Computed values

1. ordered NaCl<sub>0.5</sub>Br<sub>0.5</sub> [R-3m], biaxially strained by +2% in the (10-10) plane, cell otherwise fixed: GLLB-SC theoretical E<sub>g</sub> (direct) 7.881 eV
2. ordered GaP<sub>0.5</sub>As<sub>0.5</sub> [P3m1]: PBE+SOC theoretical E<sub>g</sub> (direct) 0.805 eV; vs experiment: GaP0.5As0.5 (alloy, F-43m): smallest direct gap 2.04 eV (polycrystal, 1e+17 carriers per cm³, 300 K, electroreflectance)
3. AlGa<sub>3</sub>In<sub>2</sub>N<sub>6</sub> [P3m1]: HSE06@PBE theoretical E<sub>g</sub> (direct) 1.490 eV
4. AlGaIn4P6 [P3m1, trigonal]: HSE06@PBE theoretical E<sub>g</sub> (direct) 1.442 eV
5. ordered Sn<sub>0.5</sub>Ge<sub>0.5</sub>Se<sub>0.875</sub>Te<sub>0.125</sub> [Pm]: LDA theoretical E<sub>g</sub> (direct) 0.653 eV
6. NbScO<sub>4</sub> [P-4m2]: HSE06 theoretical E<sub>g</sub> (direct) 3.580 eV; vs experiment: NbScO4 (P2/c): optical gap 4.8 eV (from a fit with excitons, not a Tauc plot, at room temperature, by diffuse reflectance, on a powder)
7. SnTiS<sub>4</sub> [P3m1]: PBE+D3(BJ) theoretical E<sub>g</sub> (direct) 0.584 eV
8. ordered Ba<sub>0.5</sub>Ca<sub>0.5</sub>TiO<sub>3</sub> [P4/mmm], at the lattice parameters of SrCaTi<sub>2</sub>O<sub>6</sub>: r2SCAN theoretical E<sub>g</sub> (direct) 2.669 eV
9. SnF<sub>4</sub> [I4/mmm], at 2 GPa: optB88-vdW theoretical E<sub>g</sub> (direct) 3.508 eV
10. HfGeO<sub>4</sub> [I-4m2], at the lattice parameters of HfSiO<sub>4</sub>: PBEsol theoretical E<sub>g</sub> (direct) 4.247 eV
11. Pb2ZrGeO6 [Amm2]: MS2 theoretical E<sub>g</sub> (direct) 2.580 eV
12. ordered In<sub>0.75</sub>Al<sub>0.25</sub>P<sub>0.5</sub>As<sub>0.5</sub> [Cm], +1.5% (100) biaxial strain: PBEsol theoretical E<sub>g</sub> (direct) 0.465 eV
13. W<sub>2</sub>AgLaO<sub>8</sub> [C2/m]: HSE06@PBE theoretical E<sub>g</sub> (direct) 4.860 eV
14. ordered Mg<sub>0.75</sub>Zn<sub>0.25</sub>Te<sub>0.875</sub>Se<sub>0.125</sub> [Imm2], -2.25% (001) biaxial strain: HSE06@PBE theoretical E<sub>g</sub> (direct) 1.035 eV
15. SiO2 [P1]: B3LYP theoretical E<sub>g</sub> (direct) 7.705 eV; vs experiment: SiO2 (P42/mnm): optical gap 8.75 eV (single crystal, 290 K, optical absorption threshold)
16. AlInSc<sub>4</sub>N<sub>6</sub> [Cm], sheared by +1.8% between the [100] and [010] axes: PBEsol theoretical E<sub>g</sub> (direct) 1.105 eV